DFT results

| Compound | Symmetry | System | Theory | Remark | Result | experiment |
|---|---|---|---|---|---|---|
| KLi6BiO6 | R-3m | +1.5% uniaxial strain along [1-100], other dimensions held | PBEsol | - | hole effective mass mh* harmonically averaged over directions 1.722 m_0 | - |
| HfO4W | Pc | biaxially strained by +1.6% in the (010) plane | PET-MAD-S 1.6 (machine-learned potential) | - | cell volume per atom 11.1 Å³ per atom | - |
| NiSi4Ti | R-3m | - | PET-OMat-S (machine-learned potential) | - | cell volume per atom 14.8 Å³ per atom | - |
| BaCaO6Ti2 | Pmm2 | - | rigid-ion Morse (force field) | doubtful | cell volume per atom 12.1 Å³ per atom | - |
| CuNi2Sn | Amm2 | - | LAK | - | near-Fermi-level density of states (DOS, window half-width ≈ 0.2 eV) 0.585 states/eV per atom | - |
| GeSi3 | Fmm2 | biaxially strained by -1% in the (100) plane | GFN1-xTB (tight binding) | - | cell volume per atom 23.4 Å³ per atom | - |
| HfSe6TiZr | - | 2D slab | r2SCAN | - | valence band maximum below the vacuum level 5.71 eV | - |
| NbO6Pb2Sc | Amm2 | - | r2SCAN | - | cell volume per atom 14.0 Å³ per atom | - |
| tetragonal AgI | P4/nmm | +3% biaxial strain in the (001) plane | PBE+D3 | - | cell volume per atom 32.0 Å³ per atom | unstrained AgI (P6mm): volume = 34.45 Å³/atom (diffraction) |
| Cd2LaO6Sb | R-3 | - | MACE-MPA-0 (machine-learned potential) | - | lowest q = 0 optical phonon frequency ν_opt (minus sign if imaginary) 40.08 cm^-1 | - |
| cubic strontium titanate | - | - | revPBE | - | cell volume per atom 12.4 Å³ per atom | volume = 11.85 Å³/atom (diffraction) |
| Ag2Au3Pd4Sn3 | P-3m1 | - | MS2 | - | near-Fermi-level density of states (DOS, window half-width ≈ 0.4 eV) 0.392 states/eV per atom | - |
| HZO (HfZrO4) | R-3m | under an applied pressure of 6 GPa | PBEsol | - | ΔV/V -2.171 % | - |
| sodium indium tungstate (NaInW2O8) | P2 | - | LDA | - | cell volume per atom 11.8 Å³ per atom | NaInW2O8 (P2/c): volume = 12.27 Å³/atom (diffraction) |
| cubic perovskite cesium calcium fluoride | Pm-3m | - | PBE | - | cell volume per atom 19.1 Å³ per atom | - |
| gallium selenide (GaSe) | P63/mmc | - | PBE | - | cell volume per atom 21.6 Å³ per atom | GaSe (P-6m2): volume = 24.14 Å³/atom (diffraction) |
| Al5As4Sb | I-4m2 | biaxially strained by +1% in the (001) plane | GFN1-xTB (tight binding) | - | cell volume per atom 22.5 Å³ per atom | - |
| Ba2Ca2Fe3HgO8 | P4/mmm | - | PBEsol | - | formation energy -1.95 eV/atom | - |
| SiTa | I-4m2 | - | WC | - | calculated Eg 0.00 eV | - |
| Al3Cu | Pm-3m | - | EAM (force field) | - | bulk modulus B 104 GPa | - |
| MoNb | Cmmm | under an applied pressure of 16 GPa | PBEsol | - | calculated Eg 0.00 eV | - |
| hcp iridium | - | biaxially strained by -3% in the (11-20) plane | WC | - | near-Fermi-level density of states (DOS, window half-width ≈ 0.2 eV) 1.209 states/eV per atom | - |
| BrNbSb | P-6m2 | - | rev-vdW-DF2 | - | theoretical density 6.929 g/cm³; average distance from each atom to its closest neighbor 2.792 Å; a-axis lattice constant 3.301 Å; unit-cell edge length c 14.96 Å; average Nb-site bond length (6 nearest neighbors) 2.792 Å | - |
| BaHf2O6Sr | P4/mmm | +1.2% strain applied along the [001] axis | PBEsol | - | cell volume per atom 14.1 Å³ per atom | - |
| PtS2Se2Ti | P3m1 | - | rev-vdW-DF2 | - | cell volume per atom 20.9 Å³ per atom | - |
| Ge3O7Zn | C2 | - | r2SCAN | - | formation energy -1.77 eV/atom | - |
| HgInGaTe4 | Ama2 | - | optB88-vdW | - | cell volume per atom 35.0 Å³ per atom | - |
| Pd3P2S8 | P-3m1 | - | PBE+D3(BJ) | - | lowest q = 0 optical phonon frequency ν_opt (minus sign if imaginary) 79.17 cm^-1; orientationally averaged electronic relative permittivity εr,∞ 7.240; direction-averaged n(0) 2.691 | - |
| Sn4S5Se3 | Cm | - | LDA | doubtful | hole effective mass mh* harmonically averaged over directions 0.649 m_0 | - |
| GeSi | R-3m | biaxially strained by -1% in the (0001) plane | SevenNet-l3i5 (machine-learned potential) | - | lowest q = 0 optical phonon frequency ν_opt (minus sign if imaginary) 102.2 cm^-1 | - |
| Hf3O8Zr | P-4m2 | biaxially strained by +0.8% in the (100) plane | PET-MAD-S 1.6 (machine-learned potential) | - | strain-induced change in total energy 1.467 meV per atom; ⟨σ∥⟩ (tension positive) 2.483 GPa | - |
| Pb2STe2Zn | P3m1 | - | PBE | - | hole effective mass mh* harmonically averaged over directions 0.522 m_0 | - |